First-principles data

We ran PBE+D3(BJ) on CeLaTe6 (Amm2) and found that its formation energy is -1.05 eV/atom.
We ran r2SCAN meta-GGA on Bi2ScAlO6 (R3) (remark: doubtful: it includes the strain energy of another functional's geometry) and found that its formation energy is -2.44 eV/atom.
We ran DFT-LDA on ferrous selenide (P4/nmm) (remark: doubtful: it includes the strain energy of another functional's geometry) and found that its formation energy is -0.21 eV/atom. Experimentally, it has a formation enthalpy of -69 kJ/mol (298 K).
When ordered ScTa0.5Nb0.5O4 (P2) is calculated with DFT-LDA (remark: doubtful: it includes the strain energy of another functional's geometry), the formation energy is -3.53 eV/atom.
We ran r2SCAN+rVV10 on W2MoS3Se3 (Cm) (remark: doubtful: it includes the strain energy of another functional's geometry) and found that its formation energy is -0.82 eV/atom.
When ScYO3 (Cm) is calculated with r2SCAN meta-GGA, the formation energy is -3.73 eV/atom.
We ran rev-vdW-DF2 on a sheet of HfSn2SSe5 (Cm) (1 layer) and found that its formation energy is -0.61 eV/atom.
We ran DFT (PBEsol) on CaY2Te4 (P2/m) and found that its formation energy is -1.47 eV/atom.
We ran DFT (PBEsol) on ordered Ta1.5Nb0.5VAs0.5P2.5 (Cm) and found that its formation energy is -0.91 eV/atom.
When a free-standing 2D crystal of HfSTe (P3m1) (1L) is calculated with PBE+D3(BJ), the formation energy is -1.13 eV/atom.
We ran LAK on ordered Cs1.5K0.5PO3F (Pmn21) (remark: doubtful: it includes the strain energy of another functional's geometry) and found that its formation energy is -2.66 eV/atom.
When Cd3SSe2 (Immm) is calculated with TPSS (remark: doubtful: it includes the strain energy of another functional's geometry), the formation energy is -0.52 eV/atom.
When SrEuGe4 (I-4m2) is calculated with DFT (PBEsol), the formation energy is -0.56 eV/atom.
When a sheet of ZnGeBr6 (R3) (1 layer) is calculated with PBEsol+D3, the formation energy is -0.82 eV/atom.
We ran DFT (PBEsol) on gallium sesquiselenide (R-3c) and found that its formation energy is -0.44 eV/atom. When Ga2Se3 (phase not stated) is measured, the formation enthalpy is -0.8416 eV/atom.
We ran MACE-MPA-0 (machine-learned potential) on AuIn4 (Ccce) and found that its formation energy is -0.12 eV/atom.
We ran r2SCAN+D3(BJ) on a sheet of WMoS2Te2 (Cm) (1 layer) and found that its formation energy is -0.49 eV/atom.
When W2Ni (I4/mmm) is calculated with DFT (PBEsol), the formation energy is 0.27 eV/atom.
We ran r2SCAN meta-GGA on InAlO3 (Cm) and found that its formation energy is -2.40 eV/atom.
When Bi3Se4 (R-3m) is calculated with MACE-MPA-0 (machine-learned potential) (remark: doubtful: it includes the strain energy of another functional's geometry), the formation energy is -0.34 eV/atom. Measurements on it find a formation enthalpy of -204.5 kJ/mol (powder, 298 K, EMF of concentration cells).
When Sn4S6TeSe (Pm) is calculated with DFT-LDA, the formation energy is -0.50 eV/atom.
When In2NAs (P3m1) is calculated with MACE-MPA-0 (machine-learned potential), the formation energy is 0.08 eV/atom.
We ran r2SCAN meta-GGA on Mg5CdSe4S2 (Cm) and found that its formation energy is -1.40 eV/atom.
We ran r2SCAN meta-GGA on CuPt-ordered In0.5Al0.5P (R3m) (remark: doubtful: it includes the strain energy of another functional's geometry) and found that its formation energy is -0.53 eV/atom.